Calculated properties

ZnNbF6 (P2_1/c, monoclinic); DFT-r2SCAN; total magnetic moment per atom: 0.0 μB per atom
PdSc2O4 (P2_1/c, monoclinic); DFT-r2SCAN; atomic volume: 12 Å³/atom
YMnC (P42/nnm), double counting: fixed, bands: r2scan, kelvin: 600; r²SCAN+DMFT at 600 K with a fixed double counting; magnetic-ion share of the DMFT DOS at the gap edge where that share is smaller (0 if gapless or if a wide band sets the gap): 0.00 %
layered perovskite Sr2TiO4; the RPA on formation and cohesion (on r²SCAN's orbitals) (remark: from hcp Ti); formation energy in the random phase approximation: -3.32 eV/atom; vs experiment: formation enthalpy -2288 kJ/mol, or -3.387 eV/atom (298 K, Kubaschewski's thermochemical tables)
Fe10V9O30 (P1); r²SCAN+U; computed bandgap energy: 0.5 eV
ZnBe2Se3 (Pna2_1, orthorhombic); r²SCAN+rVV10; E_f: -0.9 eV/atom
CeTiGe2 (Pbcm); DFT-r2SCAN; atomic volume: 21 Å³/atom
Cu3WSe5 (P-42_1m, tetragonal); r²SCAN+rVV10; ρ_calc: 6.26 g/cm^3; energy above the lowest-energy combination of other phases: 31 meV/atom; E_coh: 4.11 eV/atom; total DOS at the Fermi energy: 0.32 per eV per atom
Sr2Ti2AsF5 (Fmm2, orthorhombic); r²SCAN+U; total magnetic moment per atom: 0.0 μB per atom
Cu2ZnI4 (I-42m, tetragonal); the RPA on formation and cohesion (on r²SCAN's orbitals); formation energy in the random phase approximation: -0.51 eV/atom; RPA cohesive energy: 2.27 eV/atom
Co3B7O13I (R3c); r²SCAN+U; atomic volume: 9 Å³/atom; vs experiment: Co3B7O13I (F-43c): volume 9.25 Å³/atom (diffraction)
K3MoN3 (100) surface (Cmcm, orthorhombic); DFT-r2SCAN; valence band maximum below the vacuum level: 1.4 eV
ScMnC2 (Amm2, orthorhombic), double counting: fixed, bands: r2scan, kelvin: 600; r²SCAN+DMFT at 600 K with a fixed double counting; magnetic-ion share of the DMFT DOS at the gap edge where that share is smaller (0 if gapless or if a wide band sets the gap): 0.00 %
Ni3MoO6 (R3, rhombohedral); r²SCAN+U; maximum local magnetic moment: 1.65 μ_B; volume magnetization μ0M: 0.00 T; energy of the lowest non-ferromagnetic order relative to the ferromagnetic state: -8 meV per magnetic atom
Cu2O(O2)(SeO3) (P-1, triclinic); r²SCAN+rVV10; maximum local magnetic moment: 0.64 μ_B; volume magnetization μ0M: 0.00 T
ZnIn2As2Te (Cc); DFT-r2SCAN; ρ_calc: 5.55 g/cm^3; energy above the lowest-energy combination of other phases: 13 meV/atom
BiNi2AlO6 (R3, rhombohedral); r²SCAN+U+rVV10; atomic volume: 10 Å³/atom
SrGa2GeN4 (Pc, monoclinic); DFT-r2SCAN; total magnetic moment per atom: 0.0 μB per atom
NbCr4Al7 (P4/mmm, tetragonal); DFT-r2SCAN; G-modulus: 65 GPa; modulus of elasticity: 164 GPa
Ca2MgP2 (Cmc2_1, orthorhombic); DFT-HSE06; computed bandgap energy: 2.1 eV
AgAu6Zn2Al (P4mm, tetragonal); r²SCAN+rVV10; ρ_calc: 14.87 g/cm^3; energy above the lowest-energy combination of other phases: 15 meV/atom; E_coh: 3.51 eV/atom; total DOS at the Fermi energy: 0.25 per eV per atom
Tl2Se2O7 (P1, triclinic); DFT-r2SCAN; ρ_calc: 5.62 g/cm^3; energy above the lowest-energy combination of other phases: 46 meV/atom; E_coh: 3.42 eV/atom
Ni2ZrO5 (Cmcm, orthorhombic); r²SCAN+U; maximum local magnetic moment: 1.19 μ_B; volume magnetization μ0M: 0.25 T; magnitude of the spin polarisation P at the Fermi energy: 100 %; energy of the lowest non-ferromagnetic order relative to the ferromagnetic state: 18 meV per magnetic atom
Rb3PdO2 (P41212); DFT-r2SCAN; E_f: -1.0 eV/atom